Simulation summary

1. In3Sb3SeTe8 (Cm): PBE+D3(BJ) shortest distance from Se to its first shell of neighbours 2.719 Å, longest distance from Se to its first shell of neighbours 2.755 Å
2. ordered Mg0.5Zn0.5O (P3m1), P3m1-ordered, unlike-pair fraction 50%: GGA-PBE energy relative to the P3m1 order with 38% unlike pairs -2.053 meV/atom
3. silica (SiO2) (Ima2): GGA-PBE mean electron mass 1.23 electron masses [lab value: SiO2 (amorphous): electron mass = 0.5 m_e (film, tunnelling effective mass, thermally grown thin oxide, Fowler-Nordheim tunnelling)]
4. HfSi3O8 (P3m1), on the lattice of GeSi3O8: HSE06@PBE calculated band gap 6.26 eV
5. ordered Sn0.75Ge0.25O2 (Cmmm): GGA-PBEsol mean electron mass 0.18 electron masses
6. TiNbCo4 (Pmma): PET-OMat-S (machine-learned potential) bulk modulus 195 GPa
7. rock-salt gadolinium nitride: MACE-MPA-0 (machine-learned potential) (remark: without LO-TO splitting) top optical phonon 134 cm⁻¹
8. SnGe5 (C2/m), +1% biaxial strain in the (001) plane: GFN1-xTB (tight binding) energy relative to the unstrained cell 1.739 meV/atom, mean in-plane stress, positive in tension 1.075 GPa
9. cesium hexafluorotitanate (Cs2TiF6) (P-3m1), same cell size and shape as Tl2TiF6: GGA-PBE elastic constant C33 44.77 GPa, elastic constant C44 17.46 GPa, Poisson's ratio (Hill average) 0.326, longitudinal speed of sound in a polycrystal 3.617 km/s, transverse speed of sound in a polycrystal 1.839 km/s, elastic Debye temperature 236.4 K
10. ordered CdSe0.5Te0.5 (R3m), +2% (0001) biaxial strain: PBE+D3(BJ) (remark: without LO-TO splitting) top optical phonon 174 cm⁻¹
11. MgMnFeO4 (Pmn2_1): r2SCAN meta-GGA net moment 0.00 μB per atom
12. HfNbN2 (P-6m2): GGA-PBE energy of formation -1.40 eV per atom
13. VO2(B) (C2/m), +3.6% shear strain between [010] and [001]: GGA-PBEsol calculated band gap 0.00 eV [lab value: VO2 (C2/m): band gap = 0.6 eV (give or take 0.1, in a phase that strain holds, at an unstated temperature, by infrared spectroscopy and ellipsometry, on a twinned crystal)]
14. PdNiGeSi (Pm), +1.5% (001) biaxial strain: GGA-PBE density of states within about 0.2 eV of the Fermi level 0.284 states/eV per atom, energy relative to the unstrained cell 3.963 meV/atom, mean in-plane stress, positive in tension 2.884 GPa
15. SbB3N4 (Pmm2), P = 1.5 GPa: rev-vdW-DF2 density of states within about 0.4 eV of the Fermi level 0.097 states/eV per atom
16. MoSiC2 (P3m1), -1.5% uniaxial strain parallel to [0001]: DFT-LDA density of states within about 0.2 eV of the Fermi level 0.323 states/eV per atom, mean Fermi velocity 3.405 10⁵ m/s, energy relative to the unstrained cell 3.501 meV/atom, uniaxial stress, positive in tension -6.170 GPa
17. Ge2SbInSe5 (P3m1): GGA-PBE (remark: doubtful: it includes the strain energy of another functional's geometry) energy of formation -0.30 eV per atom
18. Pb2TiSnO6 (Pmm2): GGA-PBEsol volume 13.2 Å³ per atom
19. Ga2PI (P3m1): rVV10 calculated smallest direct gap 0.602 eV
20. zinc selenide (ZnSe): SCAN bulk modulus 68 GPa [lab value: bulk modulus = 60 GPa (zincblende)]
21. CaRu2P2 (I4/mmm): GGA-PBE density of states within about 0.2 eV of the Fermi level 0.282 states/eV per atom
22. NaLa4FeO8 (Cmmm): PBE+U energy of formation -3.14 eV per atom
23. MoSSe, free-standing 2D crystal: HSE06@PBE calculated smallest direct gap 2.059 eV
24. CdZn2Te3 (I-4m2): Stillinger-Weber (force field) lowest optical phonon at the zone centre (negative if imaginary) 60.83 cm⁻¹
25. Ca3ZnO4 (Pm-3m): revPBE mean electron mass 0.20 electron masses
26. Cd3SeTe2 (P3m1): HSE06@PBE calculated band gap 1.02 eV
27. MnRu3 (P4/mmm), same cell size and shape as MnNi3: GGA-PBE mean distance to the nearest neighbour 2.463 Å, mean distance from the Ru site to its 12 nearest neighbours 2.525 Å
28. Sr2NiGaF9 (P21): PBE+U energy of formation -3.40 eV per atom
29. NaCa2LaTi4O12 (P-42m): SevenNet-0 (machine-learned potential) energy of formation -3.12 eV per atom
30. FeCo5 (P-3m1): GGA-PBEsol (remark: doubtful: it includes the strain energy of another functional's geometry) energy of formation 0.05 eV per atom
31. LiMn2N2F2 (Cm), +1% (001) biaxial strain: GGA-PBE (remark: not the ground state) volume 11.8 Å³ per atom
32. Zr3CN2 (P-3m1), -2% (0001) biaxial strain: SevenNet-0 (machine-learned potential) energy relative to the unstrained cell 12.50 meV/atom, mean in-plane stress, positive in tension -8.136 GPa